First-principles data

formula, symmetry, functional, cell volume per atom [Å³/atom], lab value
plumbous fluoride, P-62c, PBEsol, 15.8, PbF2 (Fm-3m): volume = 17.46 Å³/atom (diffraction)
BeAl2TiO6, P-1, r2SCAN, 8.8, -